- CuPt in P-6m2, no. 187: WC density of states within about 0.2 eV of the Fermi level 0.403 states/eV per atom, mean Fermi velocity 7.729 10⁵ m/s, Drude plasma energy (mean over directions) 7.027 eV, Drude plasma energy (in the basal plane) 7.780 eV, Drude plasma energy (along c) 5.204 eV, resistivity times mean free path, ρλ (mean over directions) 8.030 10⁻¹⁶ Ω m²
- hexagonal K₃Sb: PET-OMAD-S (machine-learned potential) lowest optical phonon at the zone centre (negative if imaginary) 35.27 cm⁻¹
- TiAs in Fm-3m, no. 225: r2SCAN+rVV10 elastic constant C44 49.40 GPa, Poisson's ratio (Hill average) 0.259, longitudinal speed of sound in a polycrystal 6.171 km/s, transverse speed of sound in a polycrystal 3.519 km/s, elastic Debye temperature 450.8 K
- GaSbSe₂Te in R3m, no. 160: PBE+D3(BJ) volume 25.4 Å³ per atom
- AsAlN₂ in P3m1, no. 156: DFT (PBEsol) (remark: without LO-TO splitting) highest zone-center phonon frequency 846 cm⁻¹
- Hf₃Nb₂WN₆ in Cmmm, no. 65, at 10 GPa: DFT (PBEsol) longest distance from N to its first shell of neighbours 2.202 Å, change in volume -2.908 %
- CrSBr in Pmmn, -0.8% uniaxial strain along [001]: DFT-LDA (remark: doubtful: the gap is so narrow that the bands may be crossed or inverted) calculated band gap 0.02 eV [experimental value: unstrained CrSBr (Pmmn): optical gap = 1.34 eV (295 K, exciton resonance from polarised reflectance)]
- Ta3SbO10 in Pm: DFT (PBEsol) volume 16.6 Å³ per atom
- Zn2SiO4 in I-42m: PET-OMat-S (machine-learned potential) shear modulus (Hill average) 36.10 GPa, Young's modulus (Hill average) 96.68 GPa, elastic constant C11 133.2 GPa, elastic constant C12 79.63 GPa, elastic constant C13 87.97 GPa, elastic constant C33 123.0 GPa
- Pb₂SnNb₃O₉ in P4/mmm, no. 123: SevenNet-l3i5 (machine-learned potential) (remark: without LO-TO splitting) highest zone-center phonon frequency 538 cm⁻¹
- TlCu₄Se₃ in P4/mmm, no. 123, ε = -3% along [001], all other strain components zero: DFT (PBEsol) mean distance to the nearest neighbour 2.521 Å, shortest distance from Tl to its first shell of neighbours 3.284 Å, longest distance from Tl to its first shell of neighbours 3.284 Å
- Mn₃Ag₂Cu₅ in P4/mmm, no. 123: DFT (PBEsol) formation energy 0.22 eV per atom